{"compound": "La2GeS5", "space_group": "Pbam", "method": "M06-2X", "remark": "doubtful", "computed widest DOS gap near the Fermi level EF [eV]": 2.016, "computed E_gap (HOMO-LUMO) [eV]": 2.016}
{"compound": "FePO4 (iron phosphate)", "space_group": "C2221", "expt.": "FePO4 (Pnma): ordered moment 4.15 μB (for Fe, at 2 K, by neutron diffraction, on a powder)", "method": "DD-RSH-CAM", "remark": "not the ground state", "computed widest DOS gap near the Fermi level EF [eV]": 7.759, "computed E_gap (HOMO-LUMO) [eV]": 7.759, "largest local spin magnetic moment μ_spin [μB]": 4.316}
{"compound": "CdPbSrO2Cl2", "space_group": "Cm", "system": "I on the Cl site (I(Cl)) (next to 2 Cd and 2 Sr), substituted fraction x = 1/8", "method": "DFT (PBEsol)", "computed widest DOS gap near the Fermi level EF [eV]": 2.864, "computed E_gap (HOMO-LUMO) [eV]": 2.864}
{"compound": "CsBiO2", "space_group": "C2/c", "system": "Sb substituting for Bi, 1 in 8", "method": "r²SCAN+rVV10", "computed widest DOS gap near the Fermi level EF [eV]": 2.528, "computed E_gap (HOMO-LUMO) [eV]": 2.528}